DFT results

At the SevenNet-l3i5 (machine-learned potential) level, Au4Ag5Sn3 in P3m1 shows an E_f of -0.04 eV per atom.
At the GGA-PBEsol level, ZrZn2Ge in P4/mmm shows an E_f of -0.44 eV per atom.
According to MACE-MPA-0 (machine-learned potential), MnPtNi in P3m1 (remark: not the ground state) has an E_f of -0.07 eV per atom.
At the GGA-PBEsol level, GaAlNSb in Pmm2 shows an E_f of -0.19 eV per atom.
According to GGA-PBE, In4P3Sb in R3m (remark: doubtful: it includes the strain energy of another functional's geometry) has an E_f of -0.15 eV per atom.
At the GGA-PBEsol level, SrCaSn2O6 in P4/mmm shows an E_f of -2.25 eV per atom.
At the revPBE level, Fe2Ni in Fm-3m shows an E_f of 0.42 eV per atom.
According to PBE+U, Rb2KNi2F7 in I4/mmm has an E_f of -2.71 eV per atom.
At the GGA-PBE level, Pb2STe in C2/m shows an E_f of -0.45 eV per atom.
At the PET-OMat-S (machine-learned potential) level, HfAlC2 in P4/mmm shows an E_f of -0.12 eV per atom.
At the PET-MAD-S 1.6 (machine-learned potential) level, Y2GaSn2As in Amm2 (remark: doubtful: it relaxed to a cell whose proportions differ from the given one's by over 8%) shows an E_f of -0.70 eV per atom.
According to r²SCAN, TiNbAl6 in C2/m (remark: doubtful: it includes the strain energy of another functional's geometry) has an E_f of -0.46 eV per atom.
According to PW91, Zr5Sn3 in P63/mcm has an E_f of -0.54 eV per atom. Measurements on it find a formation enthalpy of -569.6 kJ/mol, or -0.7379 eV/atom (direct synthesis calorimetry).
At the PW91 level, In3PAsBi in Pm shows an E_f of -0.10 eV per atom.
At the GGA-PBEsol level, In4PAs2Sb in P3m1 (ordered P3m1 structure with 30% unlike-atom pairs) shows an E_f of -0.13 eV per atom.
At the DFT-LDA level, nickel selenide in P4/nmm (remark: doubtful: it includes the strain energy of another functional's geometry) shows an E_f of -0.23 eV per atom. As measured, NiSe (phase not stated) has a formation enthalpy of -14.1 kcal/mol (298 K).